## La2AlSi in P21/m, (100) surface, 11.7 Å film
WC results
remark: doubtful: it includes the strain energy of another functional's geometry
surface energy per unit area: 1.13 J/m²

## MgAg2SiTe3S in Cm
PBEsol results
bulk modulus K: 49 GPa

## Sc2Pt2In in P4/mbm, neutral In on the Sc site (In_Sc), 30-atom supercell, referenced to the pure elements
MACE-MPA-0 (machine-learned potential) results
defect formation energy: 1.58 eV

## MoAl5 in R32
HSE06 results
mean atomic volume: 15.2 Å³/atom
measured: MoAl5 (R-3c): volume = 15.47 Å³/atom (diffraction)